Simulation summary

Formula; Space group; Case; experimental value; Method; Remark; Result
B2CS(101) slab; #122; top layer half a plane of S, then B; -; r2SCAN meta-GGA; -; "mean surface energy 1.93 J/m²; mean tensile surface stress averaged over directions 1.7 N/m"
indium monotelluride(0001) slab; #194; top layer Te, then In; -; r²SCAN+rVV10; -; surface energy 0.12 J/m²
ceria (CeO2); -; (331) slab, top layer O, then Ce, from the bulk band edges; CeO2 (Fm-3m): ionisation energy 7.6 eV (film, (100) face, photoelectron spectroscopy); HSE06 hybrid DFT; -; ionization potential 6.57 eV
HfCu2Se3; #12; vacant copper site (VCu), site multiplicity 4, Wyckoff letter i, coordinates 0.29, 0, 0.56; -; HSE06 hybrid DFT; -; "transition level above valence band (0/-1) 0.04 eV; transition level below conduction band (0/-1) 1.23 eV"
post-perovskite MgGeO3; Cmcm; (001) surface, ending in MgO over O, from the bulk band edges; -; r2SCAN meta-GGA; -; electron affinity 3.11 eV
calcium pyroniobate(110) slab; #36; top layer O, then Nb and O; -; r2SCAN meta-GGA; -; tensile surface stress averaged over directions 1.3 N/m
Ba9Ge4O(001) slab; #87; top layer Ba9Ge4O, then Ba9Ge4O, from the bulk band edges; -; HSE06 hybrid DFT; -; ionization potential 2.61 eV
wollastonite (calcium metasilicate); #2; vacant oxygen site (VO), site multiplicity 2, Wyckoff letter i, coordinates 0.24, 0.63, 0.52; -; HSE06 hybrid DFT; -; "transition level above valence band (+2/0) 3.23 eV; transition level below conduction band (+2/0) 3.43 eV; transition level above valence band (0/-1) 6.60 eV; transition level below conduction band (0/-1) 0.07 eV"
ferroelectric orthorhombic hafnium oxide; -; sulfur substitutional on oxygen (SO), 4a (0.13, 0.43, 0.36); -; r²SCAN with HSE06 band edges; further charges may be stable; "zero phonon line (electron capture at charge +2) 3.99 eV; relaxation energy (electron capture at charge +2) 2.84 eV; mean phonon energy (electron capture at charge +2) 47 meV; lower bound on the Huang Rhys factor (electron capture at charge +2) 60.8; classical barrier to nonradiative capture (electron capture at charge +2) 0.12 eV; emission peak if radiative (electron capture at charge +2) 1.15 eV"
RbTl2PaCl8; P2/m; -; -; r²SCAN+rVV10; -; "nearest neighbours (Pa–Cl) 2.53 Å; nearest neighbours (Tl–Cl) 2.89 Å; nearest neighbours (Rb–Cl) 3.31 Å"
Pb0.733Ru0.267Te; Fm-3m; random alloy; -; r²SCAN+rVV10; The cell didn't keep the structure that is given, since its atoms moved up to 1.6 Å from their sites and it was strained by 4%, so its values are those of a distorted form; energy of formation -0.19 eV per atom
La(CN2)Cl; P21/m; interstitial H, in the growth that favours it most; -; r²SCAN with HSE06 band edges; -; formation energy with Fermi level in mid gap 1.72 eV
Ir6Ba4O19; #197; neutral vacant barium site (VBa), Ba-rich regime; -; r2SCAN meta-GGA; -; defect formation energy 8.61 eV
Hf13S24; P-1; (100) surface, ending in 3 S over 3 Hf and 3 S; -; r2SCAN meta-GGA; -; work function 4.34 eV
chromium tetrafluoride(310) slab; #15; top layer F, then F and 2 F; -; r²SCAN+U+rVV10; -; moment within spheres of topmost atoms (Cr) 1.53 μB
Ba3Sc2O5S; P4/mmm; (112) surface, ending in Sc over Ba, from the bulk band edges; -; r2SCAN meta-GGA; -; ionization potential 2.90 eV